First-principles data

HSE06@PBE run on matlockite (ClFPb), uniaxial [001] strain of -4.5% finished: calculated electronic band gap = 4.5 eV; vs measured: unstrained ClFPb (P4/nmm): band gap = 5.2 eV (single crystal, reflection spectroscopy)